Calculated properties

Q: What does r2SCAN meta-GGA give for Zn2Ge2AsP3 (#5) (1.5 GPa)?
A: The hole eff. mass (directional harmonic avg.) is 0.214 m₀.

When Si0.5Ge0.5 (diamond-type random alloy, Fd-3m) is measured, the highest zone-centre phonon is 490 cm⁻¹ (film, 300 K, Raman scattering).
Task: estimate the GGA-PBE result for SiGe (#194) (remark: without LO-TO splitting).
Answer: highest-frequency Γ mode without LO–TO splitting 253 cm-1

Q: What does PBE+D3 give for AlOCl (#59) (-1% [100] uniaxial strain)?
A: The computed E_gap is 5.81 eV.

Experiment gives unstrained CoFe (Pm-3m) an ordered moment of 2.9 μB (for Fe, ordered alloy, neutron diffraction and magnetometer).
Q: What does DFT-LDA give for B2 CoFe (#221) (+1.6% [001] uniaxial strain)?
A: The average DOS within approximately ±0.2 eV of the Fermi level is 0.943 states/eV per atom, the mean Fermi speed is 3.065 10⁵ m/s, the spin polarization ratio near the Fermi energy is -65.12 %, the maximum local spin moment is 2.529 μB, the strain energy E_s is 0.797 meV atom⁻¹ and the stress along the uniaxial loading direction (positive for tension) is 1.665 GPa.

Task: estimate the GGA-PBE result for PdAg2 (#71) (9 GPa).
Answer: average volume per atom 15.8 A^3/atom

Task: estimate the PBE+D3(BJ) result for Cd2As2O7 (#12) (same cell size and shape as Zn2As2O7).
Answer: electron effective mass m* 0.32 m₀

When unstrained Fe3Pt (Cu3Au (L1_2) type, ordered, Pm-3m) is measured, the saturation moment per atom is 2.2 μB (extrapolated to 0 K, magnetization).
Task: estimate the r2SCAN meta-GGA result for L12 Fe3Pt (#221) ((001) biaxial strain, ε = -2.4%).
Answer: net magnetization 2.28 μB/atom

Q: What does MACE-MPA-0 (machine-learned potential) give for ZnCdRh4O8 (F-43m)?
A: The average volume per atom is 12.1 A^3/atom.

Task: estimate the PET-OMAD-S (machine-learned potential) result for In3GaAs4 (R3m) (+3.6% uniaxial strain along [0001]).
Answer: strain energy E_s 9.685 meV atom⁻¹ and stress along the uniaxial loading direction (positive for tension) 3.196 GPa

Q: What does GGA-PBE give for an ultrathin sheet of VHfS2Se2?
A: The computed E_gap is 0.00 eV.

Q: What does GGA-PBE give for NaLi7O4 (#8) (+1% (010) biaxial strain, out-of-plane dimension fixed)?
A: The electron effective mass m* is 0.65 m₀.

Task: estimate the AM05 result for Ni2CuIn (#216) (remark: doubtful: it includes the strain energy of another functional's geometry).
Answer: formation energy from the elements -0.01 eV atom⁻¹

Measurements on unstrained FeRh (CsCl type, Pm-3m) find an ordered moment of 3.2 μB (for Fe, ferromagnetic phase, above transition, neutron diffraction).
Task: estimate the GGA-PBEsol result for B2 FeRh (Pm-3m) (-4.5% biaxial strain in the (001) plane).
Answer: average DOS within approximately ±0.2 eV of the Fermi level 1.377 states/eV per atom, mean Fermi speed 2.939 10⁵ m/s, spin polarization ratio near the Fermi energy -31.62 %, maximum local spin moment 3.052 μB, strain energy E_s 26.57 meV atom⁻¹ and mean in-plane stress σ_∥ (positive = tensile) -2.608 GPa

Q: What does MACE-MPA-0 (machine-learned potential) give for CoNi2Cu2 (#160) ((0001) biaxial strain, ε = -1.5%)?
A: The strain energy E_s is 6.285 meV atom⁻¹ and the mean in-plane stress σ_∥ (positive = tensile) is -6.201 GPa.

Q: What does GGA-PBEsol give for Mg2SbCl (#160)?
A: The hole eff. mass (directional harmonic avg.) is 0.218 m₀.

Measurements on Mn3Ga (tetragonal DO22, I4/mmm) find a band gap of 0 eV (a metal, no gap).
Q: What does r2SCAN meta-GGA give for hexagonal Mn3Ga (remark: not the ground state)?
A: The computed E_gap is 0.00 eV.

Q: What does PBE+D3(BJ) give for NbWS3Te (#156)?
A: The average volume per atom is 19.2 A^3/atom.

Q: What does revPBE give for HfZr2MoO8 (#25) (remark: doubtful: it includes the strain energy of another functional's geometry)?
A: The formation energy from the elements is -2.76 eV atom⁻¹.

Q: What does PET-MAD-S 1.6 (machine-learned potential) give for Sc2Ge2Te5 (#156) (ordered, space group P3m1, 29% unlike pairs) (remark: doubtful: it includes the strain energy of another functional's geometry)?
A: The relative energy vs. P-3m1 ordering is 29.20 meV atom⁻¹.

Experimentally, PbTe (phase not stated) has a band gap of 0.31 eV (300 K, at L point).
Task: estimate the HSEsol result for PbTe (#194).
Answer: computed E_gap 1.48 eV

Q: What does GGA-PBE give for Si2GeO6 (#5)?
A: The electron effective mass m* is 0.53 m₀.

Task: estimate the GGA-PBEsol result for Li2ZnTiH8 (P-1).
Answer: a 5.303 Å, unit cell dimension b 5.722 Å, lattice constant c 7.240 Å, ρ 2.287 g/cc, ⟨d_NN⟩ 1.751 Å and shortest H–neighbor distance in the first coordination shell 1.579 Å

In experiments on NbN (hexagonal epsilon, P63/mmc), the bulk modulus is 373 GPa (ceramic, 300 K, ultrasonic measurements).
Q: What does MACE-MPA-0 (machine-learned potential) give for WC-type NbN?
A: The B_0 is 408 GPa.

In experiments on unstrained Li2ZnSnSe4 (Pc), the volume is 24.45 Å³/atom (296 K, diffraction).
Q: What does optB88-vdW give for Li2ZnSnSe4 (I-4) (+2% biaxial strain in the (001) plane)?
A: The average volume per atom is 25.7 A^3/atom.

Task: estimate the RPBE result for TiCo (#221) (8 GPa) (remark: doubtful).
Answer: average DOS within approximately ±0.2 eV of the Fermi level 0.868 states/eV per atom, spin polarization ratio near the Fermi energy 44.49 % and maximum local spin moment 0.933 μB

Q: What does GGA-PBE give for Co4N (#215)?
A: The formation energy from the elements is 0.30 eV atom⁻¹.

Task: estimate the GGA-PBEsol result for Ti3VO8 (Cmmm) (+2.4% biaxial strain in the (001) plane, other dimensions held).
Answer: ⟨d_NN⟩ 1.936 Å, shortest V–neighbor distance in the first coordination shell 1.913 Å and largest V–ligand distance in the first coordination shell 2.001 Å

Task: estimate the MACE-MPA-0 (machine-learned potential) result for SnSrTi2O6 (P4/mmm).
Answer: formation energy from the elements -2.82 eV atom⁻¹

Q: What does DFT-LDA give for antiperovskite Ca3SnO (Pm-3m)?
A: The formation energy from the elements is -1.80 eV atom⁻¹.

Experimentally, BaSnO3 (Pm-3m) has a bulk modulus of 145.8 GPa (polycrystal, 95% dense, ultrasonic pulse-echo).
Task: estimate the PET-MAD-S 1.6 (machine-learned potential) result for cubic BaSnO3 (Pm-3m).
Answer: B_0 153 GPa

Task: estimate the SevenNet-0 (machine-learned potential) result for LiF (Pm-3m).
Answer: E − E_rocksalt 263.4 meV atom⁻¹

Q: What does GGA-PBEsol give for an ultrathin sheet of AgBiCl4 (same cell size and shape as NaBiCl4) (remark: doubtful)?
A: The electron effective mass m* is 0.57 m₀.